Simulation summary

r2SCAN+rVV10 run on TiBF [P3̄m1, trigonal] finished: volume = 10.1 Å³ per atom
DFT (r2SCAN) run on Ba₂UO₂Br₂F₄ [C2/m, monoclinic] finished: volume = 21.1 Å³ per atom
DFT (r2SCAN) run on beryllium titanate [Cc, monoclinic] finished: volume = 11.8 Å³ per atom
DFT (r2SCAN) run on Mg₂Pt₂Sn [P3m1, trigonal] finished: volume = 18.7 Å³ per atom
r2SCANh run on Nb₂Al [P3̄m1, trigonal] finished: volume = 17.3 Å³ per atom
DFT (r2SCAN) run on BaZnF4 [I41/a] finished: volume = 16.6 Å³ per atom; vs lab value: BaZnF4 (Cmc21): volume = 14.93 Å³/atom (290 K, diffraction)
r2SCAN+rVV10 run on Sr₂GeS₄ [P2₁, monoclinic] finished: volume = 25.0 Å³ per atom
DFT (r2SCAN) run on SrCaSi [P-62m] finished: volume = 30.4 Å³ per atom; vs lab value: SrCaSi (Pnma): volume = 30.63 Å³/atom (diffraction)
DFT (r2SCAN) run on V₃Re₆Be₂Al [Immm, orthorhombic] finished: volume = 13.2 Å³ per atom
DFT (r2SCAN) run on Ti₃BC₂ [R3̄m, rhombohedral] finished: volume = 10.5 Å³ per atom
hybrid DFT (HSE06) run on YAgO2 [R-3m] finished: volume = 16.5 Å³ per atom
DFT (r2SCAN) run on ThSc₂W₂Al₁₈ [Fd3̄m, cubic] finished: volume = 17.0 Å³ per atom
HSE06+D3 run on Ba₃O₂(CN₂) [P3̄m1, trigonal] finished: volume = 19.8 Å³ per atom
DFT (r2SCAN) run on mackinawite (iron(II) sulfide) [P4/nmm, tetragonal], treated as non-magnetic finished: volume = 16.6 Å³ per atom; vs lab value: FeS (P4/nmm): volume = 17.03 Å³/atom (298 K, diffraction)
r2SCAN+rVV10 run on LiNd₃SiSe₄S₃ [P6₃, hexagonal] finished: volume = 23.1 Å³ per atom
DFT (r2SCAN) run on CaZrH₄ [P4/mmm, tetragonal] finished: volume = 10.6 Å³ per atom
r2SCAN+rVV10 run on mercury [P6/mmm, hexagonal], treated as non-magnetic finished: volume = 25.1 Å³ per atom; vs lab value: Hg (P21/c): volume = 45.13 Å³/atom (diffraction)
hybrid DFT (HSE06) run on RaPb₂F₆ [Immm, orthorhombic] finished: volume = 18.9 Å³ per atom
r2SCAN+rVV10 run on CuAlI2Cl4 [I-42m] finished: volume = 32.2 Å³ per atom
DFT (r2SCAN) run on SrCa₂(O₂)₃ [C2, monoclinic] finished: volume = 13.6 Å³ per atom
r2SCAN+rVV10 run on ordered Rb₀.₈K₁.₂TlCl₃ [C2/m, monoclinic] finished: volume = 27.4 Å³ per atom
DFT (r2SCAN) run on Cs4MoO5 [C2] finished: volume = 23.5 Å³ per atom
DFT-PBEsol run on LiNi2Al [Fm-3m] finished: volume = 11.1 Å³ per atom
DFT (r2SCAN) run on In2Se3 [P31m] finished: volume = 30.2 Å³ per atom; vs lab value: In2Se3 (R-3m): volume = 27.85 Å³/atom (diffraction)
DFT (r2SCAN) run on LaReN₃ [R3̄c, rhombohedral] finished: volume = 12.2 Å³ per atom
r2SCAN+rVV10 run on rhodium ditelluride [Pa3̄, cubic] finished: volume = 22.6 Å³ per atom; vs lab value: volume = 22.27 Å³/atom (diffraction)
DFT (r2SCAN) run on ReOs₃ [P6₃/mmc, hexagonal] finished: volume = 14.2 Å³ per atom
r2SCAN+rVV10 run on KBaI₃ [Pnma, orthorhombic] finished: volume = 43.6 Å³ per atom
r2SCAN+rVV10 run on 3R-tantalum carbosulfide finished: volume = 15.9 Å³ per atom
DFT (r2SCAN) run on SrInON [R3m, rhombohedral] finished: volume = 14.8 Å³ per atom
DFT (r2SCAN) run on SrCa₂Mg₆N₆ [P3̄1m, trigonal] finished: volume = 13.5 Å³ per atom
r2SCAN+rVV10 run on cesium tin(IV) iodide double perovskite finished: volume = 43.5 Å³ per atom; vs lab value: volume = 43.67 Å³/atom (293 K, diffraction)